Computed values

According to PBEsol+SOC, triclinic Br₁₂NiTa₂ in P-1 has a largest single-site spin moment (m_max) of 1.297 μB and a magnitude of the largest atomic orbital magnetic moment of 0.111 μB.
At the r2SCAN meta-GGA level, cubic CmO₂ in Fm-3m shows a largest single-site spin moment (m_max) of 5.960 μB.
At the r2SCAN meta-GGA level, tetragonal Li₂MoNaO₄ in I-42m shows a largest single-site spin moment (m_max) of 0.737 μB.
According to HSE06 hybrid DFT, orthorhombic NNiOSc in Pmmm has a largest single-site spin moment (m_max) of 1.602 μB.
According to r2SCAN+rVV10, FeSbO4 in I41md (+1.2% biaxial strain in the (001) plane) (remark: doubtful: the result may have an error that comes from the set-up or the analysis) has a largest single-site spin moment (m_max) of 4.024 μB.
At the HSE06 hybrid DFT level, tetragonal AsBOV in P4/nmm shows a largest single-site spin moment (m_max) of 2.329 μB.
At the HSE06 hybrid DFT level, trigonal Ga₂MnS₄ in P-3m1 (remark: not the ground state) shows a largest single-site spin moment (m_max) of 4.526 μB.
At the DFT (PBEsol) level, cubic BiFeO₃ in Pm-3m (remark: not the ground state) shows a largest single-site spin moment (m_max) of 3.526 μB. In experiments on BiFeO3 (R3c), the ordered moment is 3.8 μB (for Fe, approximate).
At the r2SCAN meta-GGA level, rhombohedral BaHfNi₂O₆ in R-3c shows a largest single-site spin moment (m_max) of 1.010 μB.
At the mBJ level, trigonal CrO₆RbTe in P312 shows a largest single-site spin moment (m_max) of 0.889 μB.
At the HISS level, tetragonal O₇Ru₂Sr₃ shows a largest single-site spin moment (m_max) of 1.306 μB.
At the HSE03 level, monoclinic Ca₂O₆PtRu in C2/m shows a largest single-site spin moment (m_max) of 1.589 μB.
At the PBEsol+SOC level, C16Co2F24Se8 in P-1 shows a largest single-site spin moment (m_max) of 0.781 μB and a magnitude of the largest atomic orbital magnetic moment of 0.050 μB.
According to HSE03, O'3-NaNiO₂ (+1.5% (001) biaxial strain) has a largest single-site spin moment (m_max) of 0.906 μB. As measured, unstrained NaNiO2 (monoclinic Jahn-Teller distorted layered structure, C2/m) has an ordered moment of 1 μB (powder, for Ni, neutron diffraction).
According to LDA+U, triclinic C₁₄H₂₀MnN₂O₁₀ in P-1 has a largest single-site spin moment (m_max) of 4.228 μB.
At the PBEsol+SOC level, tetragonal Ag₂NiPd₉ in P4/mmm (-3% (001) biaxial strain) (remark: doubtful: the k-mesh, or the interpolation on it, may be too coarse) shows a largest single-site spin moment (m_max) of 0.726 μB.
At the DD-RSH-CAM level, rhombohedral CuF₆Y in R-3 shows a largest single-site spin moment (m_max) of 1.524 μB.
According to SCAN, CrTi2SiC4 in P3m1 has a largest single-site spin moment (m_max) of 2.117 μB.
According to DFT (PBEsol), rhombohedral AlCr₃MnSe₈Zn in R3m has a largest single-site spin moment (m_max) of 4.076 μB.
At the r2SCAN meta-GGA level, rhombohedral GdKTe₂ in R-3m (+1.5% uniaxial deformation along [1-100]) shows a largest single-site spin moment (m_max) of 6.783 μB.
According to HSE12s, Cs2IrBr5 in P4/mmm (remark: doubtful) has a largest single-site spin moment (m_max) of 0.004 μB.
According to DFT (PBEsol), tetragonal Pd₂PuSi₂ in I4/mmm (ε_biax = +2.4% in the (110) plane, all other strains zero) (remark: doubtful: the result may have an error that comes from the set-up or the analysis) has a largest single-site spin moment (m_max) of 4.910 μB.
According to HSE06 hybrid DFT, Cs2RuCl5Br in I4mm (remark: doubtful: the run may have ended in a false, metastable or unconverged electronic or spin state) has a largest single-site spin moment (m_max) of 1.569 μB.
According to r2SCAN+rVV10, LaCrCl2F4 in I4/mmm (spins ferromagnetic) has a largest single-site spin moment (m_max) of 2.531 μB.
At the HSE06 hybrid DFT level, tetragonal BiFeO₄ in I4₁/a shows a largest single-site spin moment (m_max) of 4.061 μB.
According to DFT (PBEsol), tetragonal AgFeS₂ in I-4 has a largest single-site spin moment (m_max) of 2.841 μB.
At the PBEsol+SOC level, cubic Br₆Cs₂Np in Fm-3m shows a largest single-site spin moment (m_max) of 2.811 μB and a magnitude of the largest atomic orbital magnetic moment of 3.893 μB.
According to TASK, orthorhombic NiO₂Zn in Pmmm has a largest single-site spin moment (m_max) of 1.586 μB.
At the r2SCAN meta-GGA level, monoclinic C₁₄H₂₄N₂NiO₁₅P₄ in C2/c (+2% (001) biaxial strain) shows a largest single-site spin moment (m_max) of 1.687 μB.
At the LDA+SOC level, monoclinic C₈H₂₀AsLiO₄ in C2/c (P = 9 GPa) shows a largest single-site spin moment (m_max) of 0.605 μB and a magnitude of the largest atomic orbital magnetic moment of 0.017 μB.
According to DFT (PBEsol), TiMoTaO6 in P-31c has a largest single-site spin moment (m_max) of 2.090 μB.
According to r2SCAN meta-GGA, tetragonal CsK₂O₂Rh in I4/mmm (ε_biax = +3% in the (001) plane, all other strains zero) has a largest single-site spin moment (m_max) of 1.402 μB, an elastic strain energy of 7.618 meV/atom and an average in-plane stress (σxx + σyy)/2 (tensile > 0) of 1.756 GPa.